DFT results

r²SCAN+rVV10 run on HgSbAs in R3m finished: ΔH_f = 0.1 eV atom⁻¹
r²SCAN+rVV10 run on Li2SrSiO4 in P3121 finished: ΔH_f = -2.9 eV atom⁻¹
r²SCAN0 run on Mg₈Sc₁₅InO₃₂ in R3̄m finished: ΔH_f = -3.5 eV atom⁻¹
r²SCAN+U run on Cr(SO4)F in C2/c finished: ΔH_f = -2.0 eV atom⁻¹
r2SCAN run on TiV₃F₄ in Pm3̄m, non-spin-polarized finished: ΔH_f = -0.7 eV atom⁻¹
r²SCAN+rVV10 run on CdZnSi₂P₄ in I4̄ finished: ΔH_f = -0.3 eV atom⁻¹
r²SCAN+D4 run on zirconium nitride chloride in R3̄m finished: ΔH_f = -2.2 eV atom⁻¹
r²SCANh run on Cu2HgSiS4 in Pmn21 finished: ΔH_f = -0.5 eV atom⁻¹
r2SCAN run on Ca2GaSi in Amm2 finished: ΔH_f = -0.6 eV atom⁻¹
r2SCAN run on LaSb₃S₆ in P2₁/m finished: ΔH_f = -0.9 eV atom⁻¹
r2SCAN run on double perovskite NaLaMgWO₆ in C2/m finished: ΔH_f = -2.9 eV atom⁻¹
r2SCAN run on scheelite strontium tungstate finished: ΔH_f = -2.9 eV atom⁻¹ [expt.: formation enthalpy = -1639 kJ/mol, or -2.832 eV/atom (298 K, Barin's thermochemical tables)]
r²SCAN+U run on CsBa₂Cr₂F₁₁ in I4/mmm finished: ΔH_f = -3.6 eV atom⁻¹
r²SCAN+rVV10 run on MgScAlO₄ in R3m finished: ΔH_f = -3.4 eV atom⁻¹
r2SCAN run on CaCu₃Ga₂Sb₂O₁₂ in Pn3̄ finished: ΔH_f = -1.7 eV atom⁻¹
r²SCAN+rVV10 run on cesium hafnium iodide in Fm3̄m finished: ΔH_f = -1.5 eV atom⁻¹
r2SCAN run on Sc₅O₇ in C2/m finished: ΔH_f = -3.7 eV atom⁻¹
r²SCAN+rVV10 run on ZnInAsSe in R3m finished: ΔH_f = -0.5 eV atom⁻¹
r2SCAN run on Y₆RhAg₅ in Cmmm finished: ΔH_f = -0.4 eV atom⁻¹
r2SCAN run on PdAuPb in Cmcm finished: ΔH_f = -0.2 eV atom⁻¹
r2SCAN run on BaAl2O4 in P6322 finished: ΔH_f = -3.3 eV atom⁻¹ [expt.: BaAl2O4 (P63): formation enthalpy = -2327.6 kJ/mol (298 K)]
r²SCAN+U run on MgVSi2O6 in C2/c finished: ΔH_f = -2.9 eV atom⁻¹
r2SCAN run on Tm₇Ta₈AgC₁₆ in P1̄, non-spin-polarized finished: ΔH_f = -0.5 eV atom⁻¹
r²SCAN+rVV10 run on calcium iodide in P3̄m1 finished: ΔH_f = -1.8 eV atom⁻¹ [expt.: formation enthalpy = -128.49 kcal/mol, or -1.8573 eV/atom (298 K)]